First-principles data

Crystal	Space group	System	Method	Remark	Result	expt.
ReMoO<sub>6</sub>	P4/mmm	under 2.5 GPa	PBEsol	-	density of states within about 0.2 eV of the Fermi energy 0.157 states/eV per atom	-
ScAlIn<sub>2</sub>N<sub>4</sub>	P2/m	+2% (001) biaxial strain, out-of-plane dimension fixed	PBE	-	nearest-neighbor distance averaged over all atoms 2.224 Å; distance from indium to the closest atom in its first coordination shell 2.315 Å; maximum first-shell bond length around indium 2.433 Å	-
MnFeAs	P-62m	-	PBE	-	atomic volume 13.0 Å³/atom	volume 13.38 Å³/atom (diffraction)
PdNiGe<sub>2</sub>	Pmn2<sub>1</sub>	ε<sub>biax</sub> = -2.4% in the (001) plane	PBEsol	-	lattice parameter along the a axis 3.434 Å; lattice parameter b 5.404 Å; lattice parameter c 6.164 Å; calculated density 9.012 g/cm^3; nearest-neighbor distance averaged over all atoms 2.398 Å; distance from germanium to the closest atom in its first coordination shell 2.384 Å	-
L10 CuNi	-	under uniaxial strain of +3% in the [100] direction, other dimensions fixed	PBEsol	doubtful	density of states within about 0.2 eV of the Fermi energy 1.193 states/eV per atom	-
ZrGe<sub>3</sub>O<sub>8</sub>	P2/c	P2/c configuration, 25% heteroatomic pairs	PBE	-	atomic volume 12.0 Å³/atom	-
ordered W<sub>0.5</sub>Mo<sub>0.5</sub>Te<sub>2</sub>	P-6m2	-	r2SCAN+rVV10	doubtful	hole effective mass (harmonic mean over directions) 1.280 m_e	-
CuAlSSe	R3m	ε<sub>biax</sub> = -0.75% in the (11-20) plane	PET-MAD-S 1.6 (machine-learned potential)	without LO-TO splitting	highest-frequency Γ mode without LO–TO splitting 525 cm-1	-
ordered GaP<sub>0.5</sub>As<sub>0.5</sub>	P3m1	-	MACE-MPA-0+D3(BJ) (machine-learned potential)	-	atomic volume 21.6 Å³/atom	-
HfTiOs2As2	Amm2	-0.5% biaxial strain in the (100) plane	PET-OMat-S (machine-learned potential)	-	atomic volume 16.0 Å³/atom	-
antifluorite Mg2Sn	Fm-3m	-	r2SCAN0	-	calculated band gap E<sub>g</sub> 0.00 eV	band gap 0.35 eV (antifluorite, at 0 K)
FeNi	R-3m	-	LDA	-	magnetization M 1.42 Bohr magnetons per atom	FeNi (alloy, Fm-3m): saturation moment per atom 1.64 μB (magnetic induction)
gamma-dicalcium silicate	Pnma	-4.5% (001) biaxial strain, out-of-plane dimension fixed	PBEsol	-	electron effective mass m* 0.59 m_e	-
Cd3ZnSe4	Pmc21	-	r2SCAN	-	energy per atom referenced to the P21 atomic arrangement -1.215 meV/atom	-
Lu2O3	P-3m1	on the lattice of La2O3	PBE	-	lowest zone-centre optic mode frequency (negative when imaginary) -138.6 cm-1; direction-averaged optical dielectric constant 4.427	unstrained Lu2O3 (Ia-3): electronic permittivity 4
In<sub>2</sub>Al<sub>2</sub>PBi<sub>3</sub>	Pmm2	ε<sub>biax</sub> = +2.4% in the (010) plane	PBEsol	-	atomic volume 32.3 Å³/atom	-